Computed values

compound, space group, system, functional, remark, result, measured
orthorhombic La4Se3O4, "Amm2, no. 38", -2.4% isotropic strain within the (010) plane, r2SCAN meta-GGA, -, distance from O to its farthest first-shell neighbor 2.448 Å; strain perpendicular to the (010) plane 1.574 %, -
monoclinic La3Y2LuSe3S3, "Cm, no. 8", -, r2SCAN meta-GGA, -, calculated density 6.262 g/cm³; avg. NN distance r_NN 2.792 Å; a-axis length 7.021 Å; b-axis lattice constant 12.15 Å; c-axis lattice parameter 7.241 Å; β (conventional cell) 108.8 °, -
hexagonal Sc3CoAl3Si2, "P-62m, no. 189", -, optB88-vdW, -, DOS within ~0.2 eV of E_F 0.342 states/eV per atom, -
2H-silver aluminum oxide, -, -, PBEsol on HSE06 bands+SOC, -, one-third of the trace of the electron mobility tensor at 300 K 99.55 cm² V⁻¹ s⁻¹; ab-plane electron mobility μ_e at T = 300 K 59.38 cm² V⁻¹ s⁻¹; c-axis component of the electron mobility tensor at 300 K 179.9 cm² V⁻¹ s⁻¹, -
monoclinic cadmium metastannate, "P21/m, no. 11", -0.75% axial strain in the [010] direction, DFT (PBEsol), doubtful, mean electronic dielectric constant ε_∞ 4.608; direction-averaged n(0) 2.147, -
tetragonal K2Li2SeTe, "P4mm, no. 99", -, r2SCAN meta-GGA, -, heat of formation -1.34 eV atom⁻¹, -
stannite Cu2ZnGeSe4, I-42m, -3.6% uniaxial strain along [100], DFT-LDA, -, energy relative to the unstrained structure 4.393 meV atom⁻¹; axial stress under uniaxial loading (tensile positive) -1.800 GPa, -
orthorhombic ordered Mg0.25Zn0.75O, "Cmmm, no. 65", -2.4% axial strain in the [100] direction, GLLB-SC, -, computed minimum direct band gap 2.988 eV, "Mg0.25Zn0.75O (alloy, wurtzite, P63mc): band gap 3.8 eV (film, 300 K, optical absorption)"
MgBeGe2As4, I-4, -, r2SCAN meta-GGA, -, volume 22.2 Å³/atom, -
monoclinic MgZn3S2Te2, "C2, no. 5", +0.8% axial strain in the [100] direction, HSE06 hybrid DFT, -, computed minimum direct band gap 2.618 eV; energy relative to the unstrained structure 0.275 meV atom⁻¹; axial stress under uniaxial loading (tensile positive) 0.444 GPa, -
rhombohedral Sc4In2YN7, "R3m, no. 160", -, PET-MAD-S 1.6+D3(BJ) (machine-learned potential), without LO-TO splitting, highest-frequency Γ mode without LO–TO splitting 660 1/cm, -
orthorhombic TiAl2Si, "Cmcm, no. 63", -, PET-MAD-S 1.6 (machine-learned potential), -, bulk modulus 102 GPa, -